Calculated properties

* holmium nickel antimonide (HoNiSb$_2$) (No. 129): r2SCAN, for the best-conducting or the mean polarisation (remark: above a zero of ε1 at 2.19 eV that is too damped to count) lowest plasmon energy for the electric field along the most conductive direction or averaged over directions 16.35 eV
* KSmS2 (R-3m): r2SCAN+rVV10 shear modulus G 30 GPa, E 75 GPa
* Sc$_4$GeTe$_4$ (No. 12): r2SCAN0 calculated E$_g$ (direct) 1.62 eV, mass per unit volume 5.23 g cm⁻³, signed distance to the hull of all other phases (positive above) 4 meV/atom
* RbCO$_2$N$_4$ (No. 2): G₀W₀@r2SCAN (with r2SCAN's spin-orbit coupling added) calculated minimum direct band gap (G0W0+SOC) 4.75 eV, calculated direct QP gap minus fundamental QP gap (G_0W_0, SOC included) 0.00 eV
* LiPtIn$_4$ intermetallic (No. 140): DFT (r2SCAN) magnetization M 0.00 Bohr magnetons per atom
* NiSeO4·H2O (C2/c): r2SCAN+U mass per unit volume 3.91 g cm⁻³, signed distance to the hull of all other phases (positive above) -34 meV/atom [experiment: density = 3.932 g/cm³ (298 K, X-ray density, X-ray powder diffraction)]
* gadolinium rhenium oxide (Gd$_2$ReO$_5$) (No. 85), (211) surface: DFT (r2SCAN) specific surface energy 1.07 J/m2
* lanthanum tin oxide (La$_2$SnO$_5$) (No. 62), temperature: 300: Boltzmann equation in the hybrid HSE06 directionally averaged HSE06 κ$_L$ at 300 K 5.1 W/mK, κ$_L$ along the lowest-κ direction at 300 K (HSE06, BTE) 3.58 W/mK, max-to-min anisotropy ratio of the phonon thermal conductivity at 300 K from HSE06 BTE calculations 2.20, HSE06-BTE average phonon linewidth normalized by frequency at 300 K 2.60 %, κ$_C$/(κ$_P$ + κ$_C$) at 300 K (phonon BTE, HSE06) 8.71 %
* Hf$_4$BN$_2$ (No. 63): DFT (r2SCAN) intraband plasma energy at the r2SCAN level 3.18 eV, r2SCAN square-wire resistivity ρ (w = 8 nm, T = 300 K) 58.7 uOhm cm, phonon contribution to the resistivity at 77 K (Ziman formula, r2SCAN meta-GGA) 6.30 uOhm cm, Drude mean free time of electrons at 300 K from the r2SCAN functional 10.2 fs, phonon-limited TCR at 300 K 0.409 % per K, maximum-to-minimum directional resistivity ratio from the r²SCAN functional 1.67
* GaTi$_2$N MAX phase: DFT (r2SCAN) volume 12.9 Å³/atom
* niobium vanadium oxide (NbV$_2$O$_6$) (No. 1): HSE06, on the structure from r2SCAN+U, of the electrons alone, at long wavelengths birefringence magnitude 0.148, index of refraction 2.312
* PtMnSeO$_6$ (No. 163): r2SCAN+U magnetization M 0.00 Bohr magnetons per atom
* LaYIn$_6$ intermetallic (No. 123), (112) surface: DFT (r2SCAN) vacuum work function 3.79 eV
* Mo2TeS3 (P3m1): r2SCAN+rVV10 lattice contribution to the thermal conductivity along a at 300 K (Boltzmann transport, r2SCAN functional) 58.60 W/mK, b-axis lattice thermal conductivity at 300 K from the Boltzmann transport equation with r2SCAN 58.60 W/mK, c-axis lattice thermal conductivity at 300 K from the Boltzmann transport equation with r2SCAN 1.27 W/mK, cutoff MFP giving half of the total lattice thermal conductivity at 300 K by the BTE with the r2SCAN meta-GGA 123.6 nm, direction-averaged phonon thermal conductivity of the isotopically pure crystal at 300 K from the Boltzmann transport equation with r2SCAN 45.05 W/mK, Γ$_{4ph}$/Γ$_{total}$ of heat-carrying phonons at 300 K (r2SCAN, BTE) 2.2 %
* niobium aluminum carbide (Nb$_3$AlC$_2$) (No. 194): DFT (r2SCAN) CIELAB a* − b* -4.1
* ScMn$_6$Sn$_6$ intermetallic (No. 191): r2SCAN+DMFT at 600 K with a fixed double counting, paramagnetic, with an assumed rate for phonons electrical resistivity at 600 K from dynamical mean-field theory 227 uOhm cm, thermopower S (DMFT, PM phase, 600 K) -3 μV/K
* Nd$_6$Zn$_5$ intermetallic (No. 139): DFT-PBEsol volume 24.6 Å³/atom
* π-gadolinium borate (No. 15): DFT (r2SCAN) (remark: the magnetic order is undecided) magnetization M 0.47 Bohr magnetons per atom [experiment: saturation moment per atom = 1.32 μB (powder, 2 K, magnetisation saturated in 9 T)]
* sulvanite Cu3NbS4 (P-43m): HSEsol calculated energy gap 2.64 eV
* Ca$_2$BiO$_6$As (No. 36): DFT (r2SCAN) volume 14.7 Å³/atom [experiment: volume = 14.75 Å³/atom (diffraction)]
* skutterudite Sn3Ir2S3 (R-3): a photodiode's simulation (drift-diffusion, with HSE06's gap and AMSET on r2SCAN's bands) saturation photocurrent density 4351.9 A/cm²
* CaCu4P2 (P42/mnm): DFT (r2SCAN) phonon-limited resistivity at 300 K along the most conductive direction (r2SCAN, with any spin-orbit correction) 10.38 uOhm cm
* TiGeO4 (Cmmm): r2SCANh, of the electrons alone, at long wavelengths birefringence magnitude 0.243, index of refraction 2.237
* CuInSeS (Cc): DFT (r2SCAN) mass per unit volume 5.26 g cm⁻³, signed distance to the hull of all other phases (positive above) 2 meV/atom, cohesive energy E$_c$ 3.54 eV atom⁻¹
* copper zinc tungsten oxide (CuZnW$_2$O$_8$) (No. 1), start: r²SCAN: DFT (r2SCAN) E$_g$ (r2SCAN starting point of G0W0) 1.21 eV
* magnesium cadmium zinc oxide (Mg$_{30}$CdZnO$_{32}$) (No. 123): DFT (r2SCAN) B$_0$ 167 GPa
* β-lithium stannate, wavelength: 193, thickness: 2000, diameter: 50, bias: 3, gap: HSE06, bands: semilocal, hole mobility: 1, permittivity: 7.5, shift: 1: a device simulation on DFT inputs (remark: with an input set by hand) μ$_p$ in the photodiode 1.0 cm²/Vs
* barium niobium oxide (Ba$_3$Nb$_4$O$_{12}$) (No. 229): phonons alone in r2SCAN, at 300 K electron mean free path λ at 300 K (r2SCAN, with any SOC correction) 12.5 nm, phonon-limited electrical resistivity at 300 K 19.03 uOhm cm
* Cs2Th3Te6 (C2/m): DFT (r2SCAN) logarithmic average phonon frequency ω$_{log}$ in r2SCAN 4.5 meV, r2SCAN London penetration depth λ$_L$ in the clean limit 138 nm, intrinsic coherence length ξ$_0$ from r²SCAN 68 nm, relative spread of the superconducting gap Δ$_k$ across the Fermi surface in r2SCAN 36 %, λ⟨ω²⟩ (r2SCAN) 44 meV²
* TaCsSBr$_4$ (No. 5): an independent-particle absorption spectrum (r2SCAN, shifted to HSE06's gap) calculated absorption onset relative to the band gap 0.23 eV, optical birefringence at 589 nm 0.089, refractive index n (λ = 589 nm) 2.08
* TmNiSi2 (Cmcm): DFT (r2SCAN) intrinsic London penetration depth from r²SCAN, with any correction for spin-orbit coupling 47 nm, clean-limit coherence length (r2SCAN, with any SOC correction) 2328 nm, λ⟨ω²⟩ (r2SCAN, with any SOC correction) 269 meV², logarithmically averaged phonon energy ħω_log 19.8 meV
* Sc$_2$GeTe$_4$ (No. 12): vdW-DF3-opt2 volume 29.3 Å³/atom